Computed values

Al₂As₄GaSc [C2/m] was studied in HSE12s, where its calculated bandgap energy equals 0.0 eV.

niobium ditelluride (NbTe₂) [P6̄m2] (uniaxial [11̄00] strain of -1%) was studied in HISS, where its calculated bandgap energy equals 0.0 eV. In experiments on unstrained NbTe2 (C2/m), the band gap is 0 eV (a metal, no gap).